CuTiO<sub>2</sub> (R3m) by LAK (remark: doubtful: it includes the strain energy of another functional's geometry) => ΔE<sub>f</sub> -1.96 eV per atom
demicheleite-(Br) (BiSBr), biaxially strained by +3% in the (100) plane by PBE+D3 => cell volume per atom 28.7 Å³/atom [experimental value: unstrained BiSBr (Pnma): volume 26.00 Å³/atom (diffraction)]
ReW₃Se₈ (P6̄m2, no. 187) by PBE+D3(BJ) => a 3.275 Å, lattice parameter c 25.46 Å, volumetric mass density 9.613 g cm⁻³, ⟨d<sub>NN</sub>⟩ 2.531 Å, shortest Se nearest-neighbour distance 2.522 Å, maximum distance from Se to its first-shell neighbors 2.535 Å
In<sub>5</sub>BN<sub>6</sub> (P3m1) by DFT-PBEsol => cell volume per atom 14.0 Å³/atom
1T-TiSe2 (P-3m1) by PBE+D2 => density of states within about 0.2 eV of the Fermi energy 0.310 states/eV per atom, mean carrier speed at the Fermi energy 4.195 10⁵ m/s
Ti<sub>2</sub>CuAl<sub>3</sub> (Cm) by DFT-PBE => density of states within about 0.2 eV of the Fermi energy 0.749 states/eV per atom
Cs<sub>2</sub>AgTaS<sub>4</sub> (Fddd) by HSE06@PBE => computed band-gap energy 3.70 eV
CdGeAs<sub>2</sub> (Aem2) by SevenNet-l3i5 (machine-learned potential) => ΔE<sub>f</sub> -0.07 eV per atom [experimental value: CdGeAs2 (I-42d): formation enthalpy -64.8 kJ/mol, or -0.168 eV/atom]
Mo4S7Se (Cm), -0.8% biaxial strain in the (100) plane by r2SCAN+D3(BJ) => total energy per atom referenced to zero strain 2.272 meV/atom, average in-plane stress (σ<sub>xx</sub> + σ<sub>yy</sub>)/2 (tensile > 0) -2.323 GPa
2H-SiC (P6<sub>3</sub>mc), biaxially strained by +1.5% in the (0001) plane by DFT-r2SCAN => m<sub>h</sub>* (harmonic average over directions) 0.579 m_0, total energy per atom referenced to zero strain 8.862 meV/atom, average in-plane stress (σ<sub>xx</sub> + σ<sub>yy</sub>)/2 (tensile > 0) 8.887 GPa [experimental value: unstrained SiC (α, P63mc): hole mass 1 m_e (weighted average)]
ScNi<sub>6</sub>AsP<sub>3</sub> (P-6m2), uniaxial strain ∥ [0001]: +2.4% by DFT-PBE => mean lateral strain ε<sub>lat</sub> -0.693 %
zinc-blende GaSb (F-43m), -3% biaxial strain in the (111) plane by DFT-PBE => total energy per atom referenced to zero strain 19.50 meV/atom, average in-plane stress (σ<sub>xx</sub> + σ<sub>yy</sub>)/2 (tensile > 0) -3.575 GPa
KZnFeF<sub>6</sub> (Imma) by DFT-r2SCAN => largest local spin magnetic moment μ<sub>spin</sub> 4.270 μB
Ga3AlAs4 (Pmm2), +2% uniaxial strain along [100] by GLLB-SC => computed band-gap energy 1.30 eV [experimental value: Ga0.75Al0.25As (alloy, F-43m): band gap 1.81 eV (film, 300 K, direct, reflectivity)]
H (Cmmm), +1.5% shear deformation between [010] and [100] by GW (G₀W₀@LDA) => computed band-gap energy 14.09 eV [experimental value: unstrained H2 (solid, P63/mmc): band gap 15.0 eV (solid molecular hydrogen)]
Bi<sub>3</sub>SbTe<sub>6</sub>, ultrathin sheet by PBE+D3(BJ) => ΔE<sub>f</sub> -0.11 eV per atom
Cs<sub>2</sub>CuScCl<sub>6</sub> (P-3m1), biaxially strained by -0.5% in the (11-20) plane by SevenNet-l3i5 (machine-learned potential) => cell volume per atom 29.7 Å³/atom
Li<sub>2</sub>TaNbO<sub>6</sub> (R3), under an applied pressure of 4 GPa by DFT-PBEsol => a 5.080 Å, lattice parameter c 13.69 Å, volumetric mass density 6.248 g cm⁻³, ⟨d<sub>NN</sub>⟩ 1.919 Å, shortest Nb nearest-neighbour distance 1.894 Å, maximum distance from Nb to its first-shell neighbors 2.069 Å
PbTiO2S (P4mm), at 10 GPa by GW (G₀W₀@PBE) => computed smallest direct gap 2.392 eV
CdCl<sub>2</sub> (P-3m1) by DFT-r2SCAN (remark: doubtful: it includes the strain energy of another functional's geometry) => ΔE<sub>f</sub> -1.36 eV per atom [experimental value: CdCl2 (C19, R-3m): formation enthalpy -391.5 kJ/mol (298.15 K)]
HfZrSe4 (P-4m2) by HSE06@PBE (remark: doubtful: the step to a band edge, which was taken from another method's bands, may not hold here) => computed smallest direct gap 1.183 eV
Sc<sub>4</sub>In<sub>3</sub>N<sub>7</sub> (R3m) by PET-OMAD-S (machine-learned potential) => cell volume per atom 11.7 Å³/atom
alpha-Ge<sub>3</sub>N<sub>4</sub>, biaxially strained by -0.8% in the (0001) plane by DFT-r2SCAN => lowest zone-centre optic mode frequency (negative when imaginary) 117.0 cm⁻¹, mean high-frequency relative permittivity 4.752, long-wavelength index of refraction (isotropic average) 2.180, birefringence n<sub>∥</sub> − n<sub>⊥</sub> relative to the optic axis 0.007 [experimental value: unstrained Ge3N4 (Fd-3m): refractive index 2.4 (Brillouin scattering combined with laser ultrasonics)]
TaAs (I4<sub>1</sub>md), biaxially strained by -0.5% in the (001) plane by DFT-PBE (remark: without LO-TO splitting) => highest Γ-point phonon frequency 252 cm⁻¹ [experimental value: unstrained TaAs (non-centrosymmetric body-centred tetragonal, I41md): highest zone-centre phonon 260.9 cm⁻¹ (single crystal, 300 K, polarized Raman scattering)]
W2S3Te (P3m1) by HSE06@PBE => computed smallest direct gap 1.625 eV
Zr<sub>10</sub>AlSi<sub>6</sub>Sn (P-31m) by SevenNet-l3i5 (machine-learned potential) => arithmetic mean of the Voigt and Reuss shear moduli 43.83 GPa, Hill Young's modulus E<sub>H</sub> 117.4 GPa, elastic constant C<sub>11</sub> 185.8 GPa, elastic constant C<sub>12</sub> 110.5 GPa, elastic constant C<sub>13</sub> 73.61 GPa, elastic constant C<sub>33</sub> 212.7 GPa
LiC (Immm), +4.5% biaxial strain parallel to (001), zero out-of-plane strain by DFT-PBEsol => ⟨d<sub>NN</sub>⟩ 1.773 Å
Ag<sub>3</sub>Cd (P6<sub>3</sub>/mmc) by DFT-PBEsol => a 5.801 Å, lattice parameter c 4.753 Å, volumetric mass density 10.45 g cm⁻³, ⟨d<sub>NN</sub>⟩ 2.883 Å, shortest Cd nearest-neighbour distance 2.901 Å, maximum distance from Cd to its first-shell neighbors 2.916 Å
ordered In<sub>0.5</sub>Ga<sub>0.5</sub>Sb (P3m1) by DFT (LDA) => lowest zone-centre optic mode frequency (negative when imaginary) 32.60 cm⁻¹
Pd<sub>5</sub>CoGe<sub>3</sub> (Amm2) by DFT-r2SCAN => cell volume per atom 14.5 Å³/atom
CaIn2Te4 (I-4) by DFT-PBEsol => elastic constant C<sub>13</sub> 15.93 GPa, elastic constant C<sub>33</sub> 12.15 GPa, elastic constant C<sub>44</sub> 7.96 GPa, VRH Poisson's ratio 0.340, polycrystalline P-wave velocity 2.200 km/s, speed of sound (shear waves, polycrystal) 1.083 km/s
ordered In<sub>0.25</sub>Ga<sub>0.75</sub>P (R3m) by DFT-PBE => electron effective mass m* 0.09 m_0